Calculated properties

Task: estimate the PET-MAD-S 1.6 (machine-learned potential) result for ScIn3AlN5 (R3m).
Answer: atomic volume 14.3 A^3/atom

Task: estimate the PBEsol+D3(BJ) result for BiSbSeTe2 (P2/m).
Answer: atomic volume 29.1 A^3/atom

Task: estimate the DFT (PBEsol) result for HgZn2SSe2 (Cm).
Answer: atomic volume 23.1 A^3/atom

Task: estimate the vdW-DF3-opt2 result for Ta (Im-3m).
Answer: atomic volume 17.8 A^3/atom
Experimentally, it has a volume of 18.01 Å³/atom (diffraction).

Task: estimate the r2SCAN meta-GGA result for TiW (P4/nmm).
Answer: atomic volume 16.3 A^3/atom

Q: What does r2SCAN meta-GGA give for RuCu8 (I4/mmm)?
A: The atomic volume is 11.8 A^3/atom.

Task: estimate the r2SCAN meta-GGA result for Ca3GeS4 (Pmm2).
Answer: atomic volume 22.7 A^3/atom

Task: estimate the r2SCAN meta-GGA result for Ba8CuAu3 (C2/m).
Answer: atomic volume 41.7 A^3/atom

Task: estimate the DFT (PBEsol) result for PdZn3N (Pm-3m).
Answer: atomic volume 13.0 A^3/atom

Task: estimate the PET-OMat-S (machine-learned potential) result for CsRbK2ZnAs2 (R3m).
Answer: atomic volume 41.6 A^3/atom

Task: estimate the r2SCAN meta-GGA result for MgTi2Cu3 (P4/mmm).
Answer: atomic volume 14.7 A^3/atom

Q: What does MACE-MPA-0 (machine-learned potential) give for Sr2PtCu (R3m)?
A: The atomic volume is 32.5 A^3/atom.

Q: What does HISS give for CdGaAlSeS2Te (P1)?
A: The atomic volume is 25.8 A^3/atom.

Task: estimate the PET-OMat-S (machine-learned potential) result for InAl2PAs2 (I-4m2) (at 2 GPa).
Answer: atomic volume 23.7 A^3/atom

Task: estimate the r2SCAN meta-GGA result for V2In (I4/mmm).
Answer: atomic volume 15.9 A^3/atom

Task: estimate the AM05+SOC result for SnGe4Pb7 (P3m1).
Answer: atomic volume 27.5 A^3/atom

Q: What does optPBE-vdW give for Ti3Pd (Cmcm)?
A: The atomic volume is 16.5 A^3/atom.

Q: What does PET-OMat-S (machine-learned potential) give for Sr2BN2Cl (R-3m)?
A: The atomic volume is 21.2 A^3/atom.
Experimentally, Sr2BN2Cl (Pnma) has a volume of 19.87 Å³/atom (diffraction).

Q: What does DFT-LDA give for Rb3K3TeS2Se3 (R3)?
A: The atomic volume is 33.2 A^3/atom.

Q: What does PET-OMAD-S+D3(BJ) (machine-learned potential) give for ZnCN2 (I-42d) (-0.5% uniaxial strain along [110])?
A: The atomic volume is 12.6 A^3/atom.
In the lab, unstrained ZnCN2 (I-42d) shows a volume of 13.16 Å³/atom (293 K, diffraction).

Task: estimate the MACE-MPA-0 (machine-learned potential) result for BaSr (Cmmm).
Answer: atomic volume 58.3 A^3/atom

Task: estimate the r2SCAN+rVV10 result for TaNiGa (I4mm).
Answer: atomic volume 13.8 A^3/atom

Task: estimate the HISS result for Ag3InCu2Sn2 (Amm2) (remark: doubtful: it relaxed to a cell whose proportions differ from the given one's by over 8%).
Answer: atomic volume 18.6 A^3/atom

Q: What does DFT (PBEsol) give for Hg4ZnSe2Te3 (R3m) (-3% biaxial strain in the (11-20) plane)?
A: The atomic volume is 30.0 A^3/atom.